Simulation summary

At the DFT-PBE level, tetragonal lead titanate (space group P4mm) (-2% isotropic strain within the (110) plane) shows a volume of 13.6 Å³/atom. Experiment gives unstrained PbTiO3 (P4mm) a volume of 12.63 Å³/atom (diffraction).
At the revPBE level, K2AgNbS4 (space group Fddd) shows a volume of 31.0 Å³/atom. Measurements on it find a volume of 27.62 Å³/atom (diffraction).
According to SevenNet-0 (machine-learned potential), rhombohedral manganese sulfide (space group R-3m) has a volume of 16.8 Å³/atom. In the lab, MnS (F-43m) shows a volume of 21.95 Å³/atom (diffraction).
According to revPBE+D3(BJ), SnSe2 (space group P63/mmc) has a volume of 23.9 Å³/atom. Experimentally, SnSe2 (P-3m1) has a volume of 25.73 Å³/atom (diffraction).
According to AM05, rhombohedral InAl4N5 (space group R-3m) has a volume of 9.2 Å³/atom.
According to DFT-PBE, RuIrCo2 (space group C2/m) has a volume of 12.6 Å³/atom.
At the EAM (force field) level, Ta2W (space group Fmmm) (+0.75% uniaxial strain along [100]) shows a volume of 17.2 Å³/atom.
At the PET-MAD-S 1.6 (machine-learned potential) level, rhombohedral AgHV2O6 (space group R3) shows a volume of 10.7 Å³/atom.
At the DFT-PBEsol level, TiTaNb2Co8 (space group R3m) shows a volume of 12.1 Å³/atom.
According to PBE+U+D3(BJ), tetragonal Mg5ZnSe6 (space group P4/mmm) has a volume of 19.7 Å³/atom.
According to DFT-PBEsol, orthorhombic YSc2In2N5 (space group Immm) has a volume of 12.4 Å³/atom.
According to DFT (r2SCAN), orthorhombic Si2GeO6 (space group C222) (+1% isotropic strain within the (010) plane) has a volume of 14.6 Å³/atom.